At the GGA-PBEsol level, L12 Pd3Pb shows a volume of 16.5 Å³ per atom. Experiment gives it a volume of 16.16 Å³/atom (diffraction).
According to r2SCAN+D3(BJ), HfS2O6 (P-3m1) has a mean electron mass of 0.86 electron masses.
At the LDA level, chalcopyrite AgGaSe2 (I-42d) (+3.38% shear, axes [001] and [110]) shows a median energy of the optical transitions of 3.576 eV, an energy relative to the unstrained cell of 2.149 meV/atom and a shear stress of 0.865 GPa.
According to GGA-PBEsol, TaMnRhPt (Pmmm) (120-degree spiral spin configuration) has a largest spin moment on one atom of 2.080 μB and a density of states within about 0.4 eV of the Fermi level of 0.722 states/eV per atom.
At the r2SCAN+rVV10 level, MnGa2SbO8 (Cmmm) (remark: doubtful: it includes the strain energy of another functional's geometry) shows an energy of formation of -1.85 eV per atom.
According to GGA-PBEsol, Pt4Cu3 (R3) has an energy of formation of -0.10 eV per atom.
At the HSE level, Ag4InGa (Cmcm) (biaxially strained by -1.5% in the (100) plane, cell otherwise fixed) shows a density of states within about 0.4 eV of the Fermi level of 0.190 states/eV per atom, an energy relative to the unstrained cell of 5.205 meV/atom and a mean in-plane stress, positive in tension of -3.125 GPa.
At the SevenNet-l3i5 (machine-learned potential) level, Y2Pt3Pd3 (Pmmm) shows a volume of 17.7 Å³ per atom.
At the HSE level, Sc4Te3S4 (C2/m) shows an energy of formation of -1.69 eV per atom.
According to PET-OMat-S (machine-learned potential), Nb3V5Pt (Imm2) has a bulk modulus of 185 GPa.
According to BEEF-vdW, Pb2CaNSb (P4/mmm) has a volume of 26.0 Å³ per atom.
According to LDA+SOC, TaPd (P4/nmm) (under biaxial strain of -1.5% in the (001) plane) has a calculated band gap of 0.00 eV.
At the HSE level, Sr2PtHg (R3m) shows a volume of 36.8 Å³ per atom.
At the LDA level, C4H6Te4 (P21/c) (remark: doubtful: it includes the strain energy of another functional's geometry) shows an energy of formation of 0.21 eV per atom.
According to r²SCAN, MgZn2F6 (P-31m) has a hole mass (harmonic mean over directions) of 2.222 m_e.
According to vdW-DF-C09, PbMnWO6 (P312) (at the lattice parameters of BaMnWO6) has a net moment of 0.33 μB per atom.
According to GGA-PBEsol, SrCaFeGeO6 (I-4m2) has a density of states within about 0.4 eV of the Fermi level of 0.352 states/eV per atom and a largest spin moment on one atom of 2.774 μB.
At the r2SCAN+D3(BJ) level, Hf3SSe3Te2 (Cm) (under biaxial strain of +1.6% in the (100) plane) shows a volume of 27.2 Å³ per atom.
At the MS-B86bl level, Cu3Au-type Ni3Sn ([001] axis strained uniaxially by +1.2%) (remark: doubtful: the average over energy may be far from the value at the Fermi level itself, and can even change the other way) shows a density of states within about 0.2 eV of the Fermi level of 0.668 states/eV per atom.
According to r²SCAN, Zr2TaNbGe2 (Immm) (under biaxial strain of +2.4% in the (001) plane) has a lattice constant a of 3.939 Å, a lattice constant b of 3.985 Å, a lattice constant c of 14.74 Å, a density of 8.635 g/cm³, a mean distance to the nearest neighbour of 2.803 Å and a shortest distance from Zr to its first shell of neighbours of 2.815 Å.
At the HSE level, LiNaBi2Ti4O12 (Amm2) shows a calculated band gap of 3.90 eV.
According to optB88-vdW, CaCuFeGe2 (I-4m2) (biaxially strained by +2.4% in the (001) plane, cell otherwise fixed) (remark: not the ground state) has a density of states within about 0.2 eV of the Fermi level of 0.692 states/eV per atom, a spin polarisation near the Fermi level of -30.09 % and a largest spin moment on one atom of 2.051 μB.
At the PET-MAD-S 1.6 (machine-learned potential) level, ZnTiBr6 (Fm-3m) shows a lowest optical phonon at the zone centre (negative if imaginary) of -77.03 cm⁻¹.
According to HSE, Mg2Cd2ZnS5 (P1) (P1 order with 60% unlike pairs) has a volume of 23.1 Å³ per atom.